Simulation summary

Sr4AsI5 (space group P2/m, No. 10); vdW-DF-cx; cell volume per atom 41 Å³/atom
La16In14SnRuO48 (space group P-1, No. 2); r2SCANh; total magnetic moment per atom 0.0 μ_B/atom
CaBi2Te4 (space group R-3m, No. 166); r2SCAN+rVV10; ρ 6.67 g/cc; cohesive energy (E_coh) 3.19 eV/atom
sulvanite Cu3VS4; r²SCAN; cell volume per atom 19 Å³/atom [lab value: volume 19.59 Å³/atom (diffraction)]
Ta3AuC2 (space group P-3m1); r²SCAN; formation enthalpy -0.6 eV/atom
Rb12Zn17SnS24 (space group C2, No. 5), Li-for-Zn substitution (Li_{Zn}); the study of a defect (r2SCAN, against HSE06's band edges, with one trapped carrier's self-interaction removed); formation energy of the dopant with the Fermi level at midgap -0.14 eV
Sc4P3 (space group R-3m), (01-15) surface; r²SCAN; surface energy γ 1.0 J/m2
Hf3IrPt2Ge3 (space group P3m1); a learned potential, on a structure that the potential relaxed and DFT didn't; MLIP-relaxed volume (no DFT relaxation) 18.97 Å³/atom; ΔEf with both energy and relaxation from an ML potential instead of DFT -0.933 eV/atom; ΔE_MLIP vs. competing phases (MLIP-relaxed, not DFT-relaxed) 51 meV atom⁻¹